Computed values

Q: What does r2SCAN meta-GGA give for tetragonal cesium zinc bromide (Cs3ZnBr5) [I4/mcm] (biaxial ε_∥ = -3%, (001) plane)?
A: The lattice constant a is 9.382 Å, the lattice constant c is 15.70 Å, the density is 4.152 g/cm³, the mean distance to the nearest neighbour is 2.948 Å, the shortest distance from Br to its first shell of neighbours is 2.410 Å and the longest distance from Br to its first shell of neighbours is 3.924 Å.
In experiments on unstrained Cs3ZnBr5 (I4/mcm), a = 9.633, c = 15.141 Å (X-ray diffraction).

Task: estimate the DFT (PBEsol) result for Al7GaN4P4 [Pm] (at 4 GPa).
Answer: lattice constant a 5.929 Å, lattice constant b 3.431 Å, lattice constant c 11.37 Å, density 3.149 g/cm³, mean distance to the nearest neighbour 2.032 Å and shortest distance from P to its first shell of neighbours 2.213 Å

Task: estimate the DFT (PBE) result for orthorhombic ferric titanate (Fe2TiO5) [Cmc2_1] (uniaxial [100] strain of +3%).
Answer: lattice constant a 3.850 Å, lattice constant b 9.887 Å, lattice constant c 9.880 Å, density 4.231 g/cm³, mean distance to the nearest neighbour 1.942 Å and shortest distance from Ti to its first shell of neighbours 1.889 Å
In experiments on unstrained Fe2TiO5 (pseudobrookite, Cmcm), the density is 4.39 g/cm³ (mineral specific gravity).

Q: What does r2SCAN meta-GGA give for trigonal HfO8Si3 [P3] (at 1.5 gigapascals)?
A: The lattice constant a is 5.132 Å, the lattice constant c is 9.090 Å, the density is 3.129 g/cm³, the mean distance to the nearest neighbour is 1.635 Å and the mean distance from the Hf site to its 4 nearest neighbours is 1.925 Å.

Q: What does DFT (PBE) give for tetragonal CrWCuGa intermetallic [P4mm] (at 12 gigapascals)?
A: The lattice constant a is 3.191 Å, the lattice constant c is 5.159 Å, the density is 11.67 g/cm³, the mean distance to the nearest neighbour is 2.505 Å and the mean distance from the W site to its 10 nearest neighbours is 2.621 Å.

Task: estimate the DFT (PBE) result for NiSnAs2 [R3m] (-2% uniaxial strain along [11-20]).
Answer: lattice constant a 3.998 Å, lattice constant c 20.59 Å, density 5.808 g/cm³, mean distance to the nearest neighbour 2.408 Å, shortest distance from Ni to its first shell of neighbours 2.318 Å and longest distance from Ni to its first shell of neighbours 2.353 Å

Task: estimate the DFT (PBE) result for orthorhombic SmTiCo11 intermetallic [Imm2].
Answer: lattice constant a 4.678 Å, lattice constant b 8.382 Å and lattice constant c 8.353 Å

Q: What does DFT (PBEsol) give for orthorhombic silver copper oxide (AgCuO) [Cmcm] (biaxial ε_∥ = +3%, (100) plane)?
A: The lattice constant a is 4.517 Å, the lattice constant b is 6.042 Å, the lattice constant c is 6.027 Å, the density is 7.568 g/cm³, the mean distance to the nearest neighbour is 1.989 Å and the shortest distance from O to its first shell of neighbours is 1.828 Å.